{"compound": "FeCo2Si", "space_group": "Fm-3m", "system": "+1% biaxial strain in the (001) plane", "method": "LAK", "net magnetization [μB per atom]": 1.50, "measured": "unstrained FeCo2Si (L2_1 Heusler, Fm-3m): saturation moment per atom 1.492 μB (5 K, SQUID magnetometry)"}
{"compound": "CrNbSe4", "system": "nanosheet", "method": "HSE06", "remark": "doubtful: the run may have ended in a false, metastable or unconverged electronic or spin state", "net magnetization [μB per atom]": 0.48}
{"compound": "CoMnO6Sr2", "space_group": "P4/mmm", "method": "PBE", "net magnetization [μB per atom]": 0.52}
{"compound": "Al8Ga8Pt7V6", "space_group": "Fm-3m", "method": "PBE", "net magnetization [μB per atom]": 0.30}
{"compound": "O9V2Zn4", "space_group": "P-3c1", "method": "r2SCAN", "net magnetization [μB per atom]": 0.00}
{"compound": "FeNiO2", "space_group": "P4/mmm", "method": "PBEsol", "net magnetization [μB per atom]": 1.39}
{"compound": "Mn2SeTe", "space_group": "P-4m2", "method": "LDA", "remark": "not the ground state", "net magnetization [μB per atom]": 2.41}
{"compound": "Co5Cu3", "space_group": "Fmm2", "system": "(010) in-plane biaxial strain of -1.5%, no out-of-plane cell relaxation", "method": "LDA", "net magnetization [μB per atom]": 0.92}